Q: What does DFT-r2SCAN give for Ni5AgCu4Sb2 (Cm)?
A: The density is 9.585 g/cc, the average nearest-neighbour interatomic distance is 2.505 Å, the unit cell dimension a is 14.02 Å, the lattice parameter b is 4.268 Å, the c lattice constant is 5.682 Å and the ∠(a, c) of the conventional cell is 113.7 deg.

Q: What does DFT-PBEsol give for In5PSb4 (Cmmm) (at 1 GPa)?
A: The D(E) averaged from about 0.2 eV below to about 0.2 eV above EF is 0.472 states/eV per atom.

Q: What does DFT-HSE06 give for In₂Ga₂STe₅ (Cm, monoclinic) (+1.5% biaxial strain in the (100) plane)?
A: The atomic volume is 33.9 Å^3/atom.

Task: estimate the DFT-r2SCAN result for Ru₅Ni₂Sn₄ (P3m1, trigonal).
Answer: atomic volume 16.2 Å^3/atom

Task: estimate the AM05 result for In4Sn4SbAs3 (P-43m).
Answer: formation energy 0.19 eV per atom

Experiment gives SrHfO3 (Pnma) a formation enthalpy of -1784 kJ/mol (298 K, Kubaschewski's thermochemical tables).
Q: What does SevenNet-0 (machine-learned potential) give for cubic strontium hafnate (Pm-3m, cubic) (started as Pm-3m)?
A: The formation energy is -3.40 eV per atom.

Task: estimate the DFT-PBEsol result for Ta₂Ti₃C₂N₃ (P3m1, trigonal).
Answer: D(E) averaged from about 0.2 eV below to about 0.2 eV above EF 0.790 states/eV per atom

Q: What does DFT-HSE06 give for LiGaSnSe₄ (Aem2, orthorhombic)?
A: The computed Eg is 1.87 eV.